Ag3V4S8 (No. 8), element: Ag, temperature: 600, vacancies: 0; PET-OMat corrected by r2SCAN, by classical dynamics; log Ag tracer diffusivity (or upper bound) in the defect-free crystal at 600 K -4.50 log₁₀ of cm²/s; log10 partial ionic conductivity of silver at 600 K with no defects introduced (DFT-corrected force-field MD, value or upper bound) 0.36 S/cm; activation energy of silver self-diffusion in the defect-free crystal from molecular dynamics with a DFT-corrected interatomic potential 0.11 eV
lithium tantalate (LiTaO3) (No. 2); r²SCAN; enthalpy of formation -2.89 eV/atom [experiment: LiTaO3 (rhombohedral, R3c): formation enthalpy = -1416 kJ/mol (powder, 298 K, oxide melt solution calorimetry with thermochemical cycle)]
ZnV2TeO8 (P21/c); r2SCAN+U; bulk elastic modulus 44 GPa
Cd4ZnO5 (I4/m); r2SCAN+rVV10; bulk elastic modulus 159 GPa